{"compound": "HfWTi2C4", "space_group": "R3m", "system": "on the lattice of TaWTi2C4", "method": "DFT-r2SCAN", "density of states within about 0.2 eV of the Fermi energy [states/eV per atom]": 0.225}
{"compound": "Hf3TiBi2P2", "space_group": "P3m1", "method": "SG4", "cell volume per atom [Å3/atom]": 20.0}
{"compound": "GaAl2N2P", "space_group": "Cm", "method": "PET-OMat-S (machine-learned potential)", "remark": "without LO-TO splitting", "highest Γ-point phonon frequency [1/cm]": 659}
{"compound": "CoAg₂Br₄", "space_group": "I4̄2m", "method": "BEEF-vdW", "cell volume per atom [Å3/atom]": 33.2}
{"compound": "ordered BeHg₂Te₀.₅Se₂.₅", "space_group": "Cm", "system": "(001)-plane biaxial strain: -3%", "method": "PET-OMAD-S+D3(BJ) (machine-learned potential)", "wavenumber of the lowest-lying optical phonon at the Brillouin zone centre (negative if imaginary) [1/cm]": 20.76}
{"compound": "Al₂GaN₃", "space_group": "Immm", "system": "6 GPa", "expt.": "Al2GaN3 (alloy, P63mc): band gap = 4.87 eV (film, optical transmittance and reflectance)", "method": "DFT-HSE06", "computed smallest valence-to-conduction band gap at the same k-point [eV]": 4.475}
{"compound": "ordered BaGaAlSe₁.₅S₂.₅", "space_group": "P1", "method": "DFT-PBEsol", "bulk modulus [GPa]": 33}
{"compound": "ordered Mg₀.₅Hg₀.₅GeAs₂", "space_group": "I4̄", "system": "uniaxially strained by +2.4% along [001]", "method": "vdW-DF2", "computed band gap Eg [eV]": 0.00}
{"compound": "NiPt₂W", "space_group": "I4̄m2", "method": "DFT-HSE06", "cell volume per atom [Å3/atom]": 14.0}
{"compound": "W₂Nb", "space_group": "C2/m", "method": "PET-OMat-S (machine-learned potential)", "cell volume per atom [Å3/atom]": 16.8}
{"compound": "TeBr₃", "space_group": "Cm", "method": "DFT (LDA)", "cell volume per atom [Å3/atom]": 30.7}
{"compound": "ordered Mg₀.₈Zn₀.₂O", "space_group": "R3̄m", "method": "PET-MAD-S 1.6 (machine-learned potential)", "stiffness matrix element C44 [GPa]": 99.65, "Voigt-Reuss-Hill Poisson ratio ν_VRH": 0.215, "polycrystalline longitudinal sound velocity [km s⁻¹]": 8.585, "transverse acoustic velocity vT in polycrystalline form [km s⁻¹]": 5.172, "Debye temperature ΘD from the average sound velocity [K]": 807.3}